Simulation summary

Calculations on intermetallic HfTa2 (P6_3/mmc) with r²SCAN yield a ratio of the second-greatest to the greatest of the three principal plasma energies of 1, a share of sunlight that a flat surface absorbs of 38 %, a transmittance of daylight through a film 200 nm thick of 0.00 %, a plasmonic quality −ε1/ε2 at 555 nm of 0.00, a reflectance at 555 nm of 56 % and a contrast of the reflectance between polarisations at 555 nm of 4 points. Calculations on SrScIO6 (P312) (temperature: 300) with r²SCAN yield a lattice thermal conductivity along c at 300 K by the Boltzmann equation in r2SCAN of 4.13 W/(m K). With HSE06, we obtain for ZnGa2GeN4 (Pmn2_1) a calculated least direct gap of 3.24 eV. Experimentally, ZnGa2GeN4 (alloy, P63mc) has a band gap of 3.02 eV. With r²SCAN, we obtain for MnSc2Se4 (Fd-3m) a shear modulus of 24 GPa and a Young's modulus of 63 GPa. Calculations on Mn2Co5SiB2 (P4/mbm) with r²SCAN yield a volume of 9.8 Å³/atom. With r²SCAN, we obtain for GdFeO3-type SrRuO3(121) surface a work function of 4.39 eV. Experimentally, SrRuO3 (Pnma) has a work function of 4.95 eV. Calculations on Cu2InAlSe4 (I-4) with r²SCAN yield a lattice thermal conductivity along a at 300 K by the Boltzmann equation in r2SCAN of 5.07 W/(m K), a lattice thermal conductivity along b at 300 K by the Boltzmann equation in r2SCAN of 5.07 W/(m K), a lattice thermal conductivity along c at 300 K by the Boltzmann equation in r2SCAN of 5.28 W/(m K), a free path beyond which half of the heat is carried at 300 K by the Boltzmann equation in r2SCAN of 170.4 nm, a mean lattice thermal conductivity with one isotope of each element at 300 K by the Boltzmann equation in r2SCAN of 5.17 W/(m K) and a share of the heat-carrying phonons' scattering that is by four-phonon collisions at 300 K by the Boltzmann equation in r2SCAN of 15.3 %. With r²SCAN, we obtain for intermetallic NbMnCo4 (F-43m) a volume of 12.4 Å³/atom. Calculations on intermetallic NbW2 (Fmmm) with r²SCAN yield a density of 15.49 g/cm³, an energy above competing phases of 12 meV/atom, a cohesive energy of 7.50 eV/atom and a states at Fermi level of 0.43 per eV per atom. Calculations on intermetallic Mg8Ga (I4/mmm) with r²SCAN yield a volume of 21.6 Å³/atom. With r²SCAN, we obtain for MgBeSi2P4 (I-4) an energy of formation of -0.44 eV/atom. Calculations on NASICON Ti2(PO4)3 with HSE06 yield a net moment of 0.06 μB/atom. With Boltzmann transport at a constant relaxation time (r2SCAN's bands fitted to HSE06's, with spin-orbit coupling), we obtain for the silver zinc indium selenide AgZnInSe3 (Cm) (temperature: 900, bands: hse06, doping: 19) a Seebeck coefficient with 10¹⁹ electrons per cm³ at 900 K from the bands alone of -181 μV/K, a conductivity mass with 10¹⁹ electrons per cm³ at 900 K of 0.15 mₑ, a complexity factor with 10¹⁹ electrons per cm³ at 900 K of 0.7, a peak power factor with electrons at 900 K for 10 fs of 6.3 μW/(cm K²), a peak power factor with electrons at 900 K for 10 fs along the best axis of 6.8 μW/(cm K²) and a ratio of the best axis's peak power factor with electrons at 900 K to the worst axis's at that doping of 1.2. Calculations on InCr(BO3)2 (R-3) with r²SCAN (remark: the magnetic order is undecided) yield a largest atomic moment of 2.46 μB, a magnetisation of 0.37 T and a lead of parallel spins over the best other order of 0.0 meV per magnetic atom. With Boltzmann equation in the hybrid HSE06, we obtain for Ba2V2Te2O11 (P2_1/m) (temperature: 300) a mean lattice thermal conductivity at 300 K by the Boltzmann equation in HSE06 of 0.78 W/(m K), a lattice thermal conductivity in its worst direction at 300 K by the Boltzmann equation in HSE06 of 0.59 W/(m K), a ratio of the best direction's lattice thermal conductivity to the worst's at 300 K by the Boltzmann equation in HSE06 of 1.69, a mean width of the phonons, as a share of their frequency, at 300 K by the Boltzmann equation in HSE06 of 6.50 % and a share of the lattice thermal conductivity that is tunnelling between modes at 300 K by the Boltzmann equation in HSE06 of 48.00 %. With HSE06, we obtain for HgTi2O5 (Cmcm) an electronic permittivity of 3.81, a lowest optical vibration at Γ of -31 cm⁻¹ and a highest vibration at Γ, with the longitudinal shift of 1057 cm⁻¹. Calculations on intermetallic Mn5Al (Cmmm) with r²SCAN (remark: the magnetic order is undecided) yield a largest atomic moment of 3.68 μB, a magnetisation of 0.28 T and a size of the spin polarisation at Fermi level of 11 %. Calculations on the aluminum silicide Al12Si (Im-3) with r²SCAN yield a volume of 16.6 Å³/atom. Calculations on the thallium gadolinium molybdenum oxide TlGdMo2O8 (Pbcn) with r2SCAN+U (remark: without LO-TO splitting) yield a top optical phonon of 948 cm-1. Calculations on intermetallic AgAl3 (Pmmn) with r2SCAN, from the Fermi surface yield a mean plasma frequency of 8.01 eV. Calculations on Ag2CdGeS4 (Pmn2_1) with HSE06 yield a calculated least direct gap of 1.75 eV. Experiment gives Ag2CdGeS4 (orthorhombic, Pna2_1, Pna21) a band gap of 2.32 eV. With r2SCAN+rVV10, we obtain for the (105) surface of SrZnBi2 (I4/mmm) a work function of 3.71 eV. With r²SCAN, we obtain for PtIn6Ge2O9 (Fm-3m) a volume of 14.3 Å³/atom. When it is measured, the volume is 14.14 Å³/atom (293 K, diffraction). Calculations on harmunite (CaFe2O4) with r²SCAN yield a density of 4.84 g/cm³, an energy above competing phases of 19 meV/atom and a cohesive energy of 5.39 eV/atom. As measured, CaFe2O4 (Pnma) has a density of 4.68 g/cm³. Calculations on intermetallic Mg2IrCu3 (R-3m) with r²SCAN yield a net moment of 0.00 μB/atom. Calculations on the indium bromide InBr2 (Pnna) with r2SCANh, of the electrons alone, at long wavelengths yield a birefringence of 0.089 and a refractive index of 1.917. With r²SCAN, we obtain for A15 Nb3Te(211) surface a surface energy of 1.76 J/m2. With r²SCAN, we obtain for inverse spinel MgFe2O4 (P4_122) a density of 4.57 g/cm³, an energy above competing phases of -25 meV/atom and a cohesive energy of 5.28 eV/atom. Experiment gives MgFe2O4 (spinel, Fd-3m) a density of 4.51 g/cm³ (calculated from cell). Calculations on Cu2ZnSiSeS3 (P1) with HSE06 yield an energy of formation of -0.66 eV/atom. With r2SCAN+U, we obtain for Ti2V4O9 (P-3c1) a calculated Kane energy of the transition across the least direct gap of 0.37 eV, a calculated height of the onset of absorption above the band gap of 0.00 eV, a birefringence at 589 nm of 1.106 and a refractive index at 589 nm of 2.19. With r2SCAN+U, we obtain for MgFeGe2O6 (C2/c) (remark: without LO-TO splitting) a top optical phonon of 834 cm-1. Calculations on ZnAlSbTe (R3m) with strained cells' levels (r2SCAN, without spin-orbit coupling) yield a holes' deformation potential of 2.9 eV.